{"compound": "HfSe₂I₂", "space_group": "C2/m, no. 12", "method": "HSE06", "cell volume per atom [Å³/atom]": 37.5}
{"compound": "Hf2BeAl3", "space_group": "R-3m", "method": "r2SCAN", "cell volume per atom [Å³/atom]": 16.0}
{"compound": "Ag2HgSnSe3S", "space_group": "Cm", "method": "r2SCAN+rVV10", "cell volume per atom [Å³/atom]": 26.7}
{"compound": "Ga₇Rh₈RuF₄₈", "space_group": "R3̄, no. 148", "method": "r2SCAN0", "cell volume per atom [Å³/atom]": 11.6}
{"compound": "CeCu₃Mn₄O₁₂", "space_group": "Im3̄, no. 204", "method": "r2SCAN", "cell volume per atom [Å³/atom]": 9.7}
{"compound": "CaGa₅", "space_group": "P6/mmm, no. 191", "method": "LDA", "cell volume per atom [Å³/atom]": 19.0}
{"compound": "Li₂Nb₄O₁₁", "space_group": "C2/c, no. 15", "method": "r2SCANh", "cell volume per atom [Å³/atom]": 12.0}
{"compound": "AgCd₂GaTe₄", "space_group": "I4̄2m, no. 121", "method": "r2SCAN+rVV10", "cell volume per atom [Å³/atom]": 32.4}
{"compound": "Sr₂RhZn", "space_group": "R3m, no. 160", "method": "r2SCAN+rVV10", "cell volume per atom [Å³/atom]": 31.9}
{"compound": "RbLaSe₄", "space_group": "P4/nbm, no. 125", "method": "r2SCAN+rVV10", "cell volume per atom [Å³/atom]": 29.9}
{"compound": "ZrPd₅Si", "space_group": "P4/mmm, no. 123", "method": "r2SCAN", "cell volume per atom [Å³/atom]": 15.7}
{"compound": "pyrochlore lanthanum dititanate", "method": "r2SCAN", "cell volume per atom [Å³/atom]": 12.9, "expt.": "La2Ti2O7 (P21): volume 12.65 Å³/atom (diffraction)"}
{"compound": "Co4Pt", "space_group": "I4/m", "method": "r2SCAN", "cell volume per atom [Å³/atom]": 11.9}
{"compound": "Cr₅Si", "space_group": "Cmmm, no. 65", "system": "ISPIN = 1", "method": "r2SCAN", "cell volume per atom [Å³/atom]": 11.3}
{"compound": "MgZnS₂", "space_group": "Pna2₁, no. 33", "method": "r2SCAN+rVV10", "cell volume per atom [Å³/atom]": 20.9}
{"compound": "La₂NI₂", "space_group": "R3̄m, no. 166", "method": "r2SCAN+rVV10", "cell volume per atom [Å³/atom]": 29.5}
{"compound": "LiLaBi₂", "space_group": "P4/nmm, no. 129", "method": "r2SCAN", "cell volume per atom [Å³/atom]": 28.8}
{"compound": "Ti₂Co₃Sn", "space_group": "P3̄m1, no. 164", "method": "r2SCAN", "cell volume per atom [Å³/atom]": 13.7}
{"compound": "Sc₂BiSe", "space_group": "R3̄m, no. 166", "method": "r2SCAN", "cell volume per atom [Å³/atom]": 23.6}
{"compound": "Sr₄Zr₃TiO₁₂", "space_group": "P2₁, no. 4", "method": "HSE06", "cell volume per atom [Å³/atom]": 13.3}
{"compound": "Sr₂Mg₅Ag₅", "space_group": "Pmmm, no. 47", "method": "r2SCAN+rVV10", "cell volume per atom [Å³/atom]": 23.1}
{"compound": "MgVO₂", "space_group": "I4₁/amd, no. 141", "method": "r2SCAN+U", "cell volume per atom [Å³/atom]": 9.7}
{"compound": "Ce₂Ga₃Sn₃", "space_group": "Pmmm, no. 47", "method": "r2SCAN", "cell volume per atom [Å³/atom]": 23.5}
{"compound": "Ir2BeGa", "space_group": "Fm-3m", "method": "MS2", "cell volume per atom [Å³/atom]": 12.2}
{"compound": "thallium(I) molybdate", "space_group": "C2, no. 5", "method": "r2SCAN+rVV10", "cell volume per atom [Å³/atom]": 18.6, "expt.": "Tl2MoO4 (P-3m1): volume 19.68 Å³/atom (350 K, diffraction)"}
{"compound": "CoIr₃", "space_group": "I4/mmm, no. 139", "method": "r2SCAN", "cell volume per atom [Å³/atom]": 13.6}
{"compound": "Ti₄GaN₂", "space_group": "Cmcm, no. 63", "method": "r2SCAN", "cell volume per atom [Å³/atom]": 12.3}
{"compound": "Ir₂ZrSi", "space_group": "Pnma, no. 62", "method": "r2SCAN", "cell volume per atom [Å³/atom]": 15.6}
{"compound": "Er₂ZnS₄", "space_group": "Fd3̄m, no. 227", "method": "r2SCAN+rVV10", "cell volume per atom [Å³/atom]": 22.7}
{"compound": "Ba₂InAlO₅", "space_group": "P6₃/mmc, no. 194", "method": "r2SCAN", "cell volume per atom [Å³/atom]": 16.3, "expt.": "volume 15.78 Å³/atom (diffraction)"}
{"compound": "Mg₃Nb₂O₈", "space_group": "C2/c, no. 15", "method": "r2SCAN", "cell volume per atom [Å³/atom]": 11.0}
{"compound": "TmPt₅", "space_group": "Cmmm, no. 65", "method": "r2SCAN", "cell volume per atom [Å³/atom]": 16.3}